formula, space group, system, expt., functional, result
ordered Mg0.75Zn0.25O, Cmmm, -, -, RPBE, calculated minimum direct energy gap 3.147 eV
ordered Ba0.5Sr0.5ZrO3, Fm-3m, -, -, HSE06@PBE, calculated minimum direct energy gap 5.141 eV
lanthanum niobate, P-4m2, -, LaNbO4 (C2/c): volume 13.95 Å³/atom (diffraction), MACE-MPA-0+D3(BJ) (machine-learned potential), mean atomic volume 12.4 Å³ per atom
Al2In4P3As3, Pmm2, -, -, DFT-PBEsol, average electron effective mass 0.06 m_0
Sn2Li7, Cmmm, +0.5% uniaxial strain along [010], -, DFT (r2SCAN), density of electronic states g(E) within roughly 0.4 eV on either side of the Fermi level 0.143 states/eV per atom
B2 PdAl, Pm-3m, -1% biaxial strain in the (110) plane, -, DFT-PBE, mean atomic volume 14.4 Å³ per atom
ordered In0.5Ga0.5P, P3m1, -, "In0.5Ga0.5P (alloy, F-43m): band gap 1.85 eV (direct)", DFT-PBE, calculated band gap 0.72 eV
Y3Sc2InN6, Pm, -, -, DFT-PBEsol, mh* (harmonic average over directions) 0.435 m_0
LiCr2O4, Fd-3m, on the lattice of LiMo2O4, -, DFT-PBEsol, largest local magnetic moment (spin contribution) 2.447 μB
CrBaSb2, I4/mmm, +2.4% uniaxial strain along [100], -, DFT-PBE, "density of electronic states g(E) within roughly 0.2 eV on either side of the Fermi level 0.787 states/eV per atom; largest local magnetic moment (spin contribution) 3.295 μB; strain energy Es 2.061 meV/atom; σ (uniaxial, tension positive) 0.959 GPa"
YSc2GaN4, Cm, at 16 GPa, -, DFT-PBE, mh* (harmonic average over directions) 0.533 m_0
Pd3PtCo3W, P-4m2, on the lattice of WCo3PtNi3, -, DFT-PBEsol, mean nearest-neighbor separation 2.482 Å; mean distance d_avg of the 12 nearest atoms from the Pd site 2.547 Å